Calculated properties

Crystal; Space group; Theory; Theoretical band gap [eV]; expt.
wolframite-type MgWO4; P2/c; r2SCAN+rVV10; 3.8; band gap 4.06 eV (wolframite, monoclinic)